{"formula": "Ag3PTe4", "sg": "No. 31", "case": "(100) surface plane, 8.6 Å thick film", "xc": "r²SCAN", "calculated smallest direct gap [eV]": 1.387}
{"formula": "LaAgOSe", "sg": "P4/nmm", "case": "(100) surface, 10.2 Å film", "xc": "HSE06", "calculated smallest direct gap [eV]": 1.621}
{"formula": "NbS2F2", "sg": "No. 2", "xc": "HSE06+D3", "calculated smallest direct gap [eV]": 2.886}
{"formula": "hexagonal La2O2S", "sg": "P-3m1", "case": "(11-20) surface, 4.0 Å film", "xc": "r²SCAN", "calculated smallest direct gap [eV]": 3.424}
{"formula": "LaBrI2", "sg": "No. 63", "case": "two-dimensional crystal, 1 layer thick", "xc": "rVV10", "calculated smallest direct gap [eV]": 2.368}
{"formula": "ilmenite-type MgGeO3", "sg": "R-3", "case": "(10-11) surface, 8.2 Å film", "xc": "GW (G0W0 from r²SCAN)", "calculated smallest direct gap [eV]": 5.496, "measured": "bulk MgGeO3 (Pbca): optical gap = 5.68 eV (polycrystal, 295 K, diffuse reflectance)"}
{"formula": "BaCa3Ge2", "sg": "No. 26", "xc": "r²SCAN+D3(BJ)-ATM+SOC", "calculated smallest direct gap [eV]": 0.496}
{"formula": "InGaTe2", "sg": "No. 156", "xc": "PBEsol+D3", "calculated smallest direct gap [eV]": 0.272}
{"formula": "wolframite-type ScNbO4", "sg": "No. 13", "case": "(110) surface plane, 11.0 Å thick film", "xc": "HSE12s", "calculated smallest direct gap [eV]": 4.634, "measured": "bulk ScNbO4 (monoclinic wolframite-type, P2/c): band gap = 4.8 eV (powder, UV-vis diffuse reflectance)"}
{"formula": "Ge2STe", "sg": "No. 26", "case": "two-dimensional crystal, 1 layer thick", "xc": "optB88-vdW", "calculated smallest direct gap [eV]": 1.105}
{"formula": "MgCuAs", "sg": "No. 186", "xc": "HSEsol", "calculated smallest direct gap [eV]": 0.322}
{"formula": "Cs2AgCuO4", "sg": "No. 38", "case": "(010) surface plane, 5.2 Å thick film", "xc": "HISS", "calculated smallest direct gap [eV]": 3.946}